HSE06 gives CaRu2BSn2 (space group P4/mmm) a calculated band gap of 0.00 eV.

GGA-PBEsol predicts that Co6NiPd (space group Pmm2, orthorhombic) has a calculated band gap of 0.00 eV.

HSE06 gives LaScCu4 (space group P6/mmm, hexagonal) a calculated band gap of 0.00 eV.

HSE06 predicts that SrY2Ni4Ga2 (space group C2/m) has a calculated band gap of 0.00 eV.

HSE06 gives a (111) slab of Ba2Sr6Au (space group Fm-3m, cubic) (14.1-Å-thick slab) a calculated band gap of 0.00 eV.

HSE06 predicts that a (110) film of Sc2NiGa (about 9 Å thick (on the ordered crystal's own axes)) has a calculated band gap of 0.00 eV.

HSE06 predicts that Ca5MgS6 (space group C2/m) has a calculated band gap of 3.54 eV.

HSE06 gives K2Li3Br5 (space group C2/m) a calculated band gap of 5.67 eV.

LDA gives a (001) slab of V5Se2S2 (space group C2/m, monoclinic) (6.4-Å-thick slab) a calculated band gap of 0.00 eV.

HISS predicts that Mo5Ag (space group P2/m) has a calculated band gap of 0.00 eV.

HISS gives a (11-20) slab of La2CoSi (space group R3m, rhombohedral) (6.1-Å-thick slab) a calculated band gap of 0.00 eV.

rVV10 predicts that HfNbS2Te2 (space group P2/m, monoclinic) has a calculated band gap of 0.00 eV.

HSEsol gives a (0001) slab of Ni2Sn3 (space group R-3c, rhombohedral) (10.9-Å-thick slab) a calculated band gap of 0.00 eV.

As measured, bulk BaCu2S2 (α, Pnma) has a band gap of 2.3 eV. HSE06 gives the (001) surface of BaCu2S2 (space group Pnma) (10.2 Å film) a calculated band gap of 1.53 eV.

HSE06 gives rubidium silver bismuth chloride (space group I4/m, tetragonal) a calculated band gap of 3.26 eV.

HISS gives Mn2Ga5 (space group P4/mbm, tetragonal) a calculated band gap of 0.00 eV.

HSE06 predicts that a (100) slab of CuZrP2 (space group P4/nmm, tetragonal) (8.9-Å-thick slab) has a calculated band gap of 0.00 eV.

HSEsol gives the (001) surface of HfTa5Mo6 (space group Immm) (13.6 Å film) a calculated band gap of 0.00 eV.

In the lab, La2O3 (P-3m1) shows a band gap of 6.0 eV. HSE06 predicts that lanthanum(III) oxide (space group R-3c, rhombohedral) has a calculated band gap of 5.21 eV.

r²SCAN gives MgHg3STe3 (space group Amm2, orthorhombic) a calculated band gap of 0.00 eV.

r²SCAN predicts that FrAg2CuTe2 (space group C2/m) has a calculated band gap of 1.89 eV.

GGA-PBEsol predicts that the (11-20) surface of CaNbO3 (space group R3c) (11.1 Å film) has a calculated band gap of 0.00 eV.

TM gives Sc2IrO6 (space group P4_2/mnm, tetragonal) a calculated band gap of 0.00 eV.

r2SCAN50 gives SrCaMg4As2P2 (space group Cmmm, orthorhombic) a calculated band gap of 2.89 eV.

MN15-L predicts that Ca2ScAgTe4 (space group P2/m, monoclinic) has a calculated band gap of 0.54 eV.

r2SCANh gives Zn8N4H3F (space group C222, orthorhombic) a calculated band gap of 1.98 eV.

HSE06 predicts that the (100) surface of GeSiC2 (space group Ama2) (13.2 Å film) (remark: doubtful: the cells may differ in a second way, such as a distortion that only some of them made, so their differences needn't come from the stated change) has a calculated band gap of 0.00 eV.

SOGGA predicts that a (001) slab of Sr2Sn (space group Pnma, orthorhombic) (5.0-Å-thick slab) has a calculated band gap of 0.00 eV.

HSE06 predicts that a (11-20) slab of Ga2PSb (space group P3m1, trigonal) (6.1-Å-thick slab) has a calculated band gap of 1.16 eV.

Experimentally, bulk GeTe (distorted rock salt, R3m) has a band gap of 0.6 eV. HSE03 predicts that a two-dimensional crystal of germanium(II) telluride (space group P2_12_12_1, orthorhombic) (2 layers thick) has a calculated band gap of 1.09 eV.

HISS gives Y4AgZn (space group P4/mmm, tetragonal) a calculated band gap of 0.00 eV.

MS1 predicts that a (100) slab of CoPt3Ni2 (space group C2/m, monoclinic) (12.9-Å-thick slab) has a calculated band gap of 0.00 eV.